Calculated properties

[DFT-LDA] Sc4TiC4 (I4/m) (remark: doubtful: it includes the strain energy of another functional's geometry): formation energy = -0.45 eV per atom
[vdW-DF] Br6Na2SnSr (R3, no. 146), constrained to the Na2CaSnBr6 lattice: calculated band gap = 3.42 eV
[HSE06 hybrid DFT] AlCuTa (Imma, no. 74) (remark: doubtful: it includes the strain energy of another functional's geometry): formation energy = -0.29 eV per atom
[PET-OMat-S (machine-learned potential)] Al3CuNi2 (Cmmm, no. 65), at p = 20 GPa (remark: without LO-TO splitting): highest zone-center phonon = 402 cm⁻¹
[r2SCAN meta-GGA] Ti2SiC (R3m): volume = 12.9 Å³ per atom
[PET-OMat-S (machine-learned potential)] Cs2IrClBr5 (I4mm): shear modulus (Hill average) = 4.81 GPa, Young's modulus (Hill average) = 12.12 GPa, elastic constant C11 = 15.03 GPa, elastic constant C12 = 2.97 GPa, elastic constant C13 = 6.49 GPa, elastic constant C33 = 14.27 GPa
[DFT (PBEsol)] NaLiAl2Se4 (I-4): static dielectric constant = 7.8
[r2SCAN meta-GGA] Al3GaN4 (P3m1, no. 156), ε_[0001] = -1.2%, uniaxial: energy relative to the unstrained cell = 1.789 meV/atom, uniaxial stress, positive in tension = -4.232 GPa
[DFT (PBEsol)] SiTiV (P4/nmm, no. 129), ε_[100] = +2%, uniaxial: volume = 14.1 Å³ per atom
[HSE06 hybrid DFT] Al4GeIr5 (P4/mmm, no. 123): volume = 13.6 Å³ per atom
[r2SCAN meta-GGA] Cu4InY (F-43m, no. 216) (remark: without LO-TO splitting): highest zone-center phonon = 259 cm⁻¹
[DFT (PBEsol)] HfPt3Zn3Zr2 (Amm2, no. 38): density of states within about 0.4 eV of the Fermi level = 0.615 states/eV per atom, highest zone-centre vibration of the computed cell = 213.5 cm⁻¹, energy of mixing from ZrPtZn and HfPtZn in the P-62m structure = -0.157 meV/atom
[DFT (PBEsol)] TiAuZnAl (F-43m): lowest optical phonon at the zone centre (negative if imaginary) = 102.2 cm⁻¹
[r2SCAN meta-GGA] CsPSr (P4/nmm, no. 129): electron effective mass = 0.28 electron masses
[MEAM (force field)] D03 AlFe3: lowest optical phonon at the zone centre (negative if imaginary) = 232.3 cm⁻¹
[PET-MAD-S 1.6 (machine-learned potential)] Br2Cl2KPdRb (P2/m, no. 10): volume = 32.8 Å³ per atom
[HSEsol+SOC] GaPSe4 (P-42c, no. 112), at p = 1 GPa: calculated band gap = 2.22 eV
[SevenNet-l3i5 (machine-learned potential)] CuGaSe2 (P-4m2, no. 115) (remark: without LO-TO splitting): highest zone-center phonon = 242 cm⁻¹; vs measured: CuGaSe2 (I-42d): highest zone-centre phonon 257 cm⁻¹ (polarised infrared reflectivity)
[rVV10] Mo2TiS3Se3 (R3): formation energy = -0.77 eV per atom
[DFT (PBEsol)] A15 Nb3Ge (Pm-3n), -0.75% uniaxial strain along [110]: volume = 16.6 Å³ per atom; vs measured: unstrained Nb3Ge (Pm-3n): volume 17.25 Å³/atom (diffraction)
[DFT (PBEsol)] Al4AsP3 (P3m1, no. 156): volume = 21.1 Å³ per atom
[DFT (PBEsol)] Cd4Po2SSe (I-4, no. 82): bulk modulus = 45 GPa
[N12] CuTa2 (I4/mmm, no. 139), constrained to the Ta2Pt lattice: lowest optical phonon at the zone centre (negative if imaginary) = 95.17 cm⁻¹
[HSE06 hybrid DFT] OSn (P63mc, no. 186): calculated smallest direct gap = 2.319 eV; vs measured: OSn (P4/nmm): smallest direct gap 2.27 eV
[rSCAN] P2Ru3 (P-3m1, no. 164) (remark: doubtful: it includes the strain energy of another functional's geometry): formation energy = -0.55 eV per atom
[HSE06 hybrid DFT] AgRhS2 (R-3m, no. 166): lattice constant a = 3.542 Å, lattice constant c = 21.31 Å, density = 5.915 g/cm³, mean distance to the nearest neighbour = 2.363 Å, shortest distance from Rh to another atom = 2.359 Å
[HSE06 hybrid DFT] AlPtSi (F-43m, no. 216): elastic constant C44 = 57.43 GPa, Poisson's ratio (Hill average) = 0.382, longitudinal speed of sound in a polycrystal = 5.092 km/s, transverse speed of sound in a polycrystal = 2.224 km/s, elastic Debye temperature = 295.5 K
[MACE-MPA-0 (machine-learned potential)] N3TaW2 (P63mc, no. 186): lowest optical phonon at the zone centre (negative if imaginary) = 30.70 cm⁻¹
[r2SCAN meta-GGA] Mo2Se6Ti (P3m1, no. 156), under biaxial strain of -0.5% in the (0001) plane: density of states within about 0.2 eV of the Fermi level = 0.146 states/eV per atom
[MS0] Cl6CsIn2K (R3, no. 146): formation energy = -1.53 eV per atom
[AM05] Ca2LuO6W (C2/m, no. 12): density of states within about 0.2 eV of the Fermi level = 0.428 states/eV per atom
[PET-OMat-S (machine-learned potential)] SrAuZn2Ge (I4mm): elastic constant C44 = 24.38 GPa, Poisson's ratio (Hill average) = 0.338, longitudinal speed of sound in a polycrystal = 3.395 km/s, transverse speed of sound in a polycrystal = 1.680 km/s, elastic Debye temperature = 202.7 K